Simulation summary

NaH (Fm-3m), -0.5% biaxial strain in the (001) plane
functional: SCAN
cell volume per atom: 13.5 Å³ per atom
experimental value: unstrained NaH (Fm-3m): volume = 14.53 Å³/atom (diffraction)

Ni2FeCo (Pmm2)
functional: MEAM (force field)
K0: 203 GPa

RuRh (Cmmm), on the lattice of RuAg
functional: LAK
net magnetization: 1.23 μB per atom

KLaZr2O6 (Amm2)
functional: PBE
mass density: 5.223 g/cm3
mean NN distance: 2.195 angstrom
unit-cell parameter a: 8.380 angstrom
unit-cell parameter b: 5.855 angstrom
c lattice constant: 5.915 angstrom
average distance from the La site to the atoms in its nearest-neighbour shell: 2.491 angstrom

V2Fe3C2 (C2/c)
functional: PBE
cell volume per atom: 9.5 Å³ per atom

ordered Ta1.5Nb1.5Ge (R32)
functional: PBE
cell volume per atom: 17.3 Å³ per atom

W3Ru (Pm-3n)
functional: PBEsol
DOS near EF (about ±0.2 eV): 1.032 states/eV per atom

Pb2ZrGeN4 (Cm), at 5 GPa
functional: PBEsol
cell volume per atom: 15.4 Å³ per atom

ZrNb3Si2Ge2 (Pmm2)
functional: PBEsol
cell volume per atom: 16.5 Å³ per atom

B2 TmCd
functional: LDA
cell volume per atom: 24.0 Å³ per atom
experimental value: volume = 24.21 Å³/atom (diffraction)

orthorhombic CsPbBr3 (Pnma), ε_[100] = +2%, uniaxial
functional: MACE-MPA-0+D3(BJ) (machine-learned potential)
cell volume per atom: 38.1 Å³ per atom
experimental value: unstrained CsPbBr3 (Pnma): volume = 39.83 Å³/atom (diffraction)

LaLuO3 (P63/mmc)
functional: PBEsol
mass density: 7.590 g/cm3
mean NN distance: 2.214 angstrom
unit-cell parameter a: 3.787 angstrom
c lattice constant: 12.75 angstrom
mean La-site bond distance (CN = 6): 2.418 angstrom